CsCl-type CoTi was studied in GGA-PBE, where its ΘD (elastic) equals 452.4 K. In the lab, it shows a Debye temperature of 400 K (from elastic constants, quoted from Siethoff).

Within optB88-vdW, eskolaite (chromic oxide) is found to have a largest atomic spin magnetic moment of 2.523 μB. In the lab, it shows an ordered moment of 2.48 μB (for Cr, spherical neutron polarimetry).

ordered In₀.₅Al₀.₅P (space group No. 156) (on the lattice of InAlAs2) was studied in r²SCAN, where its mean distance to the closest neighbouring atom equals 2.498 Å and its average distance from the P site to its 4 nearest neighbors equals 2.552 Å.

Within AM05, FePtNi₂ (space group No. 51) is found to have a net magnetization of 1.18 Bohr magnetons per atom.

La2CoTiS6 (space group P4/mmm) was studied in GGA-PBEsol, where its crystal density equals 5.090 g/cm³, its mean distance to the closest neighbouring atom equals 2.415 Å, its lattice parameter a equals 6.335 Å, its lattice constant c equals 4.691 Å and its average distance from the Ti site to its 6 nearest neighbors equals 2.327 Å.

Within GGA-PBEsol, SbCoO₃ (space group No. 99) (at 6 GPa) is found to have a calculated band-gap energy of 0.00 eV.

Within GGA-PBE, PdTe2 (space group Pa-3) is found to have a crystal density of 8.022 g/cm³, a mean distance to the closest neighbouring atom of 2.767 Å, a lattice parameter a of 6.690 Å and an average distance from the Te site to its 4 nearest neighbors of 2.820 Å. Measurements on PdTe2 (Cd(OH)2 (C6) type, P-3m1) find a density of 8.3 g/cm³ (single crystal, X-ray density).

Si2GeSn (space group Cm) (-1% biaxial strain in the (001) plane) was studied in GGA-PBEsol, where its longest Ge bond length in the first coordination shell equals 2.642 Å and its strain perpendicular to the (001) plane equals 0.419 %.

calcium nitride fluoride (space group No. 164) was studied in PBE+D3(BJ), where its mean atomic volume equals 15.4 Å³ per atom.

In (space group Im-3m) was studied in GGA-PBE, where its average DOS within approximately ±0.2 eV of the Fermi level equals 0.484 states/eV per atom, its mean magnitude of the group velocity on the Fermi surface equals 14.20 10⁵ m/s, its c11 equals 33.29 GPa, its c12 equals 33.88 GPa and its c44 equals 9.30 GPa.

cubic perovskite barium titanium oxide was studied in DFT-LDA, where its mean atomic volume equals 12.3 Å³ per atom. As measured, BaTiO3 (Pm-3m) has a volume of 13.61 Å³/atom (diffraction).

Within GGA-PBE, Ba₂ZrPbO₆ (space group No. 123) (remark: without LO-TO splitting) is found to have a maximum zone-center phonon frequency (no LO-TO splitting) of 653 cm^-1.

Within r²SCAN, HfV₃C₄ (space group No. 12) (on the lattice of HfTi3C4) is found to have an average DOS within approximately ±0.2 eV of the Fermi level of 0.557 states/eV per atom.

ordered In₀.₅Sc₀.₅N (space group No. 33) was studied in GGA-PBEsol (remark: doubtful), where its direction-averaged hole mass mh (harmonic mean) equals 2.463 m₀.

CsHfF₃ (space group No. 221) was studied in GGA-PBE, where its calculated band-gap energy equals 0.00 eV.

TiMoAl₆ (space group No. 123) (-3.6% biaxial strain in the (001) plane) was studied in GGA-PBEsol, where its mean atomic volume equals 14.3 Å³ per atom.

sinoite (disilicon dinitride oxide) (+1.2% uniaxial strain along [010]) was studied in GGA-PBE, where its lattice parameter a equals 8.937 Å, its b-axis length equals 5.615 Å, its lattice constant c equals 4.891 Å, its crystal density equals 2.712 g/cm³, its mean distance to the closest neighbouring atom equals 1.677 Å and its minimum first-shell coordination distance d_min of N equals 1.734 Å. When Si2N2O (Cmc21) is measured, a = 8.872, b = 5.492, c = 4.849 Å (diffraction, on the paper's own axes). When unstrained Si2N2O (orthorhombic, Cmc21) is measured, the density is 2.81 g/cm³ (theoretical density).

Within PET-MAD-S 1.6 (machine-learned potential), CuGaSSe (space group No. 156) (+1.5% uniaxial strain along [0001]) is found to have a mean atomic volume of 20.8 Å³ per atom.

Mo₂VN₃ (space group No. 36) was studied in MACE-MPA-0 (machine-learned potential), where its formation energy per atom equals -0.57 eV/atom.

Within GGA-PBE, SnSiO4 (space group I-4) (remark: without LO-TO splitting) is found to have a maximum zone-center phonon frequency (no LO-TO splitting) of 898 cm^-1.

MnPtIn (space group No. 194) was studied in r²SCAN, where its average DOS within approximately ±0.2 eV of the Fermi level equals 0.320 states/eV per atom, its spin polarization near the Fermi level equals -7.40 % and its largest atomic spin magnetic moment equals 4.122 μB.

Within GGA-PBE, TiPt2NiSi4 (space group Pm) (+1% biaxial strain in the (010) plane) is found to have an average DOS within approximately ±0.2 eV of the Fermi level of 0.589 states/eV per atom, a total energy per atom referenced to zero strain of 1.709 meV/atom and an average of the two in-plane principal stresses (tension taken as positive) of 1.714 GPa.

Within GGA-PBEsol, TiTaAl₂ (space group No. 47) (at 1.5 GPa) is found to have an average DOS within approximately ±0.2 eV of the Fermi level of 0.646 states/eV per atom and a mean magnitude of the group velocity on the Fermi surface of 4.128 10⁵ m/s.

Within SevenNet-0 (machine-learned potential), GeSi2N4 (space group R3m) (+1.2% biaxial strain in the (11-20) plane) is found to have a total energy per atom referenced to zero strain of 5.229 meV/atom and an average of the two in-plane principal stresses (tension taken as positive) of 7.497 GPa.